First-principles data

Within PBE, ScGa2AlN4 (P3m1, #156) is found to have a static k value of 11.

HfCoNiSi2 (I-4m2, #119) (+1.5% biaxial strain in the (100) plane) was studied in PET-OMat-S (machine-learned potential), where its atomic volume equals 14 Å3/atom.

In the lab, Sb (amorphous) shows a band gap of 0.1 eV. Within r²SCAN, Sb (R-3, #148) is found to have a theoretical bandgap energy of 0.0 eV.

In the lab, FeNi3 (Pm-3m) shows a volume of 11.14 Å³/atom (diffraction). L12 FeNi3 (Pm-3m) was studied in revPBE, where its atomic volume equals 11 Å3/atom.

Within r2SCAN+D4, Sb2S3 (R-3m) (+1.5% biaxial strain in the (0001) plane, other dimensions held) is found to have an energy relative to the unstrained structure of 4.227 meV atom⁻¹ and an average in-plane stress (tensile positive) of 1.841 GPa.

Within r²SCAN, Hf3SiO8 (Immm, #71) (Imm2 order) is found to have an atomic volume of 11 Å3/atom.

Within LDA, Cd5HgS6 (P3m1, #156) (+1.12% shear strain between [0001] and [11-20]) is found to have an electron effective mass of 0.07 m_e.

IrHf2NbO8 (Cmm2) (-2.4% uniaxial strain along [100]) was studied in PBE, where its theoretical direct gap E_g,dir equals 0.599 eV.

ordered W0.4Mo0.6N (P-6m2, #187) (+0.8% uniaxial strain along [0001]) was studied in MACE-MPA-0 (machine-learned potential), where its energy relative to the unstrained structure equals 1.547 meV atom⁻¹ and its uniaxial stress σ (positive in tension) equals 6.287 GPa.

Measurements on KBr (Fm-3m) at ambient pressure find a volume of 35.94 Å³/atom (diffraction). Within PET-OMat-S+D3(BJ) (machine-learned potential), B1 KBr (at 2 GPa) is found to have an atomic volume of 32 Å3/atom.

Fe2CoNi (P4/mmm, #123) (+1% biaxial strain in the (100) plane) was studied in MEAM (force field), where its atomic volume equals 12 Å3/atom.

Within RPBE, LuIn2Ga (P4/mmm, #123) (+0.8% uniaxial strain along [100]) is found to have a density of states within about 0.2 eV of the Fermi energy of 0.400 states/eV per atom, a Fermi velocity averaged over the Fermi surface of 7.732 10⁵ m/s and a uniaxial stress σ (positive in tension) of 0.635 GPa.

CuZr (Pm-3m, #221) was studied in rSCAN, where its density of states within about 0.2 eV of the Fermi energy equals 1.394 states/eV per atom, its Fermi velocity averaged over the Fermi surface equals 2.911 10⁵ m/s and its maximum site-projected spin moment equals 0.000 μ_B.

When SnSe (Fm-3m) is measured, the volume is 27.27 Å³/atom (diffraction). NaCl-type SnSe was studied in MS2, where its atomic volume equals 27 Å3/atom.

Within PBEsol, ZrGeO4 (I-4m2) is found to have a second-order elastic constant C33 of 259.4 GPa, a second-order elastic constant C44 of 38.73 GPa, a VRH Poisson's ratio of 0.362, a longitudinal sound velocity v_l (polycrystalline) of 7.068 km/s, a polycrystalline shear wave velocity of 3.285 km/s and a θ_D from the mean sound velocity of 475.1 K.

ordered Zr1.5Ti1.5Hg (R32, #155) was studied in vdW-DF-C09, where its atomic volume equals 19 Å3/atom.

cubic perovskite PbSnO3 was studied in SevenNet-l3i5 (machine-learned potential), where its formation energy per atom equals -1.3 eV per atom.

HfZr2SiO8 (Pmm2, #25) was studied in SevenNet-0+D3(BJ) (machine-learned potential), where its lowest optical phonon frequency at Γ (imaginary shown as negative) equals -264.5 cm-1.

PbSbS2Br (C2/m, #12) (+1% uniaxial strain along [100]) was studied in SevenNet-l3i5 (machine-learned potential), where its atomic volume equals 30 Å3/atom.

Ni4GeSi3 (Pm) was studied in SevenNet-l3i5 (machine-learned potential), where its lowest optical phonon frequency at Γ (imaginary shown as negative) equals 121.5 cm-1.

Ti6VSiC4 (P-6m2, #187) was studied in SevenNet-l3i5 (machine-learned potential), where its atomic volume equals 12 Å3/atom.

As measured, S (Fddd) has a band gap of 2.6 eV (300 K). Within PBE, S (P3121) (remark: doubtful: it relaxed to a cell whose proportions differ from the given one's by over 8%) is found to have a theoretical bandgap energy of 2.4 eV.

Within LDA, MgPbSSe (R3m, #160) (-1.6% biaxial strain in the (11-20) plane) is found to have a theoretical bandgap energy of 0.6 eV.

Measurements on Fe (Im-3m) find a shear modulus of 81.6 GPa (293 K), a Young's modulus of 211.4 GPa (293 K, soft) and a C11 of 242 GPa (bcc, extrapolated to 0 K). alpha-Fe was studied in PBE, where its density of states within about 0.2 eV of the Fermi energy equals 0.966 states/eV per atom, its Fermi velocity averaged over the Fermi surface equals 3.995 10⁵ m/s, its spin polarization near E_F equals 46.24 %, its G_H equals 83.95 GPa, its E_Hill equals 220.5 GPa and its second-order elastic constant C11 equals 286.2 GPa.

Experimentally, Cu (Fm-3m) has a volume of 11.50 Å³/atom (diffraction). Within GFN1-xTB (tight binding), Cu (Fm-3m) is found to have an atomic volume of 14 Å3/atom.

Within PBE, MgZnO2 (P3m1) (+1.6% biaxial strain in the (0001) plane) is found to have a (0001) out-of-plane strain of -1.741 %.

VSi5C6 (P-4m2, #115) (at 7.5 GPa) was studied in PW91, where its density of states within about 0.4 eV of the Fermi energy equals 0.191 states/eV per atom.

LaBiGa2O6 (P4/mmm, #123) was studied in SevenNet-l3i5 (machine-learned potential), where its K_0 equals 183 GPa.

Within PBE+D3(BJ), WMoS2Te2 (P-6m2, #187) (+2.25% shear strain between [11-20] and [0001]) (remark: without LO-TO splitting) is found to have a maximum zone-center phonon frequency (no LO-TO splitting) of 404 cm-1.

Within WC, rock-salt CdSe is found to have a Fermi velocity averaged over the Fermi surface of 4.399 10⁵ m/s.

InAlAsP (Pmm2, #25) was studied in LDA, where its theoretical direct gap E_g,dir equals 0.670 eV.

Within PBE, Cu2InAlO4 (Imm2, #44) (+1% biaxial strain in the (100) plane) is found to have a theoretical direct gap E_g,dir of 0.919 eV.